Calculated properties

When Ag4AlGa3S8 (C2) is calculated with DFT-PBEsol (remark: doubtful: it relaxed to a cell whose proportions differ from the given one's by over 8%), the volume is 20.9 Å³/atom.
When anticotunnite magnesium silicide is calculated with PET-OMAD-S (machine-learned potential), the volume is 19.3 Å³/atom. Experimentally, Mg2Si (Fm-3m) has a volume of 21.34 Å³/atom (diffraction).
We ran DFT (LDA) on PdTl2Cl6 (Fm-3m, #225) and found that its volume is 23.1 Å³/atom.
We ran DFT-PBEsol on MgRuO4 (P2_1/c, #14) and found that its volume is 10.5 Å³/atom.
When RhPd4Ni4 (I4/mmm, #139) is calculated with DFT-r2SCAN, the volume is 13.1 Å³/atom.
We ran DFT-r2SCAN on La4Ag3Cu (P4/mmm) and found that its volume is 26.8 Å³/atom.
We ran DFT-PBEsol on Ni3Au2CuSn6 (P-31m, #162) and found that its volume is 18.7 Å³/atom.
When NaAlPb2O6 (R3, #146) is calculated with DFT-PBEsol, the volume is 12.3 Å³/atom.
We ran SevenNet-0 (machine-learned potential) on YTaN2O (Pmc2_1, #26) and found that its volume is 13.4 Å³/atom.
We ran DFT-PBEsol on Ta3NbW8 (Cm) and found that its volume is 16.2 Å³/atom.
We ran PET-OMat-S (machine-learned potential) on ordered CaMg5Al0.5Ga1.5 (C2, #5) and found that its volume is 23.4 Å³/atom.
When Ta2W5 (R-3m, #166) is calculated with r2SCAN+SOC, the volume is 16.4 Å³/atom.
When MnAu8Cu2 (C2/m, #12) is calculated with MACE-MPA-0 (machine-learned potential), the volume is 16.9 Å³/atom.
When DyAgSn (P63mc) is calculated with CHGNet 0.3.0 (machine-learned potential), the volume is 24.0 Å³/atom.
When CdZnO2 (Cmc21) is calculated with MACE-MPA-0 (machine-learned potential), the volume is 13.5 Å³/atom.
When SmNi2Sb2 (P4/nmm, #129) is calculated with SevenNet-l3i5 (machine-learned potential) (remark: not the ground state), the volume is 19.8 Å³/atom.
We ran DFT-HSE06 on Pd3C (R-3c) and found that its volume is 13.0 Å³/atom.
We ran DFT-r2SCAN on Fe6Co (I4/mmm) and found that its volume is 11.6 Å³/atom.
We ran SevenNet-0+D3(BJ) (machine-learned potential) on ordered Ba0.5Sr0.5Tl2O2 (P2/m, #10) and found that its volume is 22.1 Å³/atom.
We ran DFT-HSE06 on Ti3AlN (Cmcm, #63) and found that its volume is 13.6 Å³/atom.
We ran DFT-r2SCAN on CsAlTe2 (C2/c, #15) and found that its volume is 42.1 Å³/atom.
We ran DFT-r2SCAN on ScPdP (Pnma, #62) and found that its volume is 15.8 Å³/atom.
When Y3GeTe2 (P-3m1, #164) is calculated with DFT-PBEsol, the volume is 27.1 Å³/atom.
We ran DFT-HSE06 on CsPSSe2 (Immm, #71) and found that its volume is 35.9 Å³/atom.
We ran DFT-r2SCAN on TaTiNb4Ge4 (P4/m, #83) and found that its volume is 16.5 Å³/atom.
When ordered Mg0.25Cd0.5Zn0.25Te0.5S0.5 (Cmm2, #35) is calculated with DFT-HSE06, the volume is 27.9 Å³/atom.
We ran DFT-PBEsol on ordered CdGeAs1.5P0.5 (C2, #5) and found that its volume is 24.2 Å³/atom.
We ran DFT-r2SCAN on Sc3GaAlN5 (Imm2) and found that its volume is 10.5 Å³/atom.
When Cu3AsS4 (Fmm2) is calculated with DFT-r2SCAN, the volume is 18.1 Å³/atom. In experiments on Cu3AsS4 (Pmn21), the volume is 18.37 Å³/atom (diffraction).
When ordered EuMg0.5Zn0.5Al3 (C222, #21) is calculated with PET-OMat-S (machine-learned potential), the volume is 21.7 Å³/atom.
When Al8P5Bi3 (Pm, #6) is calculated with MACE-MPA-0 (machine-learned potential), the volume is 24.4 Å³/atom.
When Cs2MgSi (Cmcm, #63) is calculated with DFT-PBEsol, the volume is 40.2 Å³/atom.